Simulation summary

| Formula | Space group | System | Functional | Volume [Å³ per atom] | experiment |
|---|---|---|---|---|---|
| ST12 germanium | - | - | Tersoff (force field) | 21.8 | volume 20.45 Å³/atom (diffraction) |
| GaZr3C | Cmcm, #63 | - | PBEsol | 17.3 | - |
| Al2Gd | P6/mmm, #191 | - | PET-OMat-S (machine-learned potential) | 21.5 | - |
| TlRbLi2TeSe | Pm | 2 + 2 superlattice | PBEsol | 27.3 | - |
| TlInSn2Bi2 | Pm | 2 + 2 superlattice | PBEsol | 28.3 | - |
| HfAuIn | F-43m | - | PET-MAD-S 1.6 (machine-learned potential) | 22.1 | - |
| ordered KAlSe0.5S1.5 | Cm, #8 | - | r2SCAN | 21.3 | - |
| ordered Hf0.5Zr0.5Ge2 | Amm2, #38 | 1 + 1 superlattice | PBEsol | 17.6 | - |